Simulation summary

DFT-r2SCAN gives AuCd-type PtMo a resistivity at 300 K with current parallel to a of 16 uOhm cm, a resistivity ρb at T = 300 K of 14 uOhm cm and a ρc(300 K) of 32 uOhm cm.

Measurements on ZnLiN (F-43m) find a formation enthalpy of -137 kJ/mol (powder, high-temperature oxide melt drop solution calorimetry). DFT-r2SCAN predicts that ZnLiN (F-43m) has a ΔEf of -0.39 eV atom⁻¹.